Simulation summary

orthorhombic Co2NiCuAl4 (space group No. 25) by SevenNet-0 (machine-learned potential) → cell volume per atom 12.2 Å³ per atom
trigonal Ni2AlSi2 (space group No. 164) by PBEsol → cell volume per atom 12.5 Å³ per atom
hexagonal TaNbIr6 (space group No. 187), 1 + 1 superlattice by r2SCAN → cell volume per atom 14.9 Å³ per atom
rhombohedral WSe2 (space group No. 166) by r²SCAN+rVV10 → cell volume per atom 20.5 Å³ per atom [experiment: WSe2 (P63/mmc): volume = 20.26 Å³/atom (diffraction)]
GdZr2Pd2 (space group I4/mmm) by r2SCAN → cell volume per atom 22.9 Å³ per atom
Fe2CoGa (space group F-43m) by LDA → cell volume per atom 10.8 Å³ per atom [experiment: Fe2CoGa (Fm-3m): volume = 11.99 Å³/atom (diffraction)]
FeIr2Co (space group P4/mmm) by r²SCAN+rVV10 (remark: doubtful) → cell volume per atom 13.0 Å³ per atom
BaSrAu2Si2 (space group P-6m2), 1 + 1 superlattice by r2SCAN → cell volume per atom 25.8 Å³ per atom
hexagonal MgCdTe2 (space group No. 187), 4 + 4 superlattice by SG4 → cell volume per atom 26.4 Å³ per atom
hexagonal ScCu2Al3 (space group No. 191) by PET-OMAD-S (machine-learned potential) → cell volume per atom 15.5 Å³ per atom
monoclinic BaSrCaMgCd2Sb2As2 (space group No. 8), 1 + 1 superlattice by PBEsol → cell volume per atom 27.9 Å³ per atom
tetragonal RuInSn (space group No. 125), 2 + 2 superlattice by r2SCAN → cell volume per atom 20.3 Å³ per atom
trigonal YLuAg2Te4 (space group No. 164), 1 + 1 superlattice by r2SCAN → cell volume per atom 28.5 Å³ per atom
tetragonal ScSeF (space group No. 129) by PBEsol → cell volume per atom 14.7 Å³ per atom
tetragonal LaKF4 (space group No. 123) by PBEsol → cell volume per atom 16.8 Å³ per atom
orthorhombic Ta2Zn3Pt3 (space group No. 25), 1 + 1 superlattice by r²SCAN+SOC → cell volume per atom 15.3 Å³ per atom
tetragonal Zn2VSe2S2 (space group No. 81), 2 + 2 superlattice by r2SCAN → cell volume per atom 22.6 Å³ per atom
tetragonal LaRuGe (space group No. 129) by r²SCAN+rVV10 → cell volume per atom 21.8 Å³ per atom
GdLuO3 (space group P-3m1), 2 + 2 superlattice by r2SCAN → cell volume per atom 13.5 Å³ per atom
orthorhombic Nb2CoIrNi8 (space group No. 31), 2 + 2 superlattice by r2SCAN → cell volume per atom 11.9 Å³ per atom
trigonal MnCdSe2 (space group No. 164), 3 + 3 superlattice by PBEsol (remark: not the ground state) → cell volume per atom 20.3 Å³ per atom
MgZn3Hg2TeSSe4 (space group Cm), 1 + 1 superlattice by r2SCAN → cell volume per atom 25.8 Å³ per atom
orthorhombic GeC (space group No. 65) by PET-MAD-S 1.6 (machine-learned potential) → cell volume per atom 16.0 Å³ per atom
orthorhombic TaRh (space group No. 51) by r2SCAN → cell volume per atom 15.7 Å³ per atom
orthorhombic CdHgZn4Se2Te4 (space group No. 21), 2 + 2 superlattice by PET-OMat-S (machine-learned potential) → cell volume per atom 26.6 Å³ per atom
monoclinic Ti2TaNbC3 (space group No. 8), 1 + 1 superlattice by PBEsol → cell volume per atom 11.7 Å³ per atom
tetragonal MoWIrCo (space group No. 123), 2 + 2 superlattice by PBEsol → cell volume per atom 13.7 Å³ per atom
CoPd3 (space group I4/mmm) by MACE-MPA-0 (machine-learned potential) → cell volume per atom 14.5 Å³ per atom
MnCoFe2 (space group P4/mmm), 4 + 4 superlattice by MEAM (force field) → cell volume per atom 11.8 Å³ per atom
tetragonal AgGaS2 by PET-MAD-S 1.6 (machine-learned potential) → cell volume per atom 21.5 Å³ per atom [experiment: volume = 21.15 Å³/atom (diffraction)]
VMoNi4 (space group Pmmm), 1 + 1 superlattice by r²SCAN+rVV10 → cell volume per atom 11.5 Å³ per atom
tetragonal ReGaSi (space group No. 129) by BLYP → cell volume per atom 14.7 Å³ per atom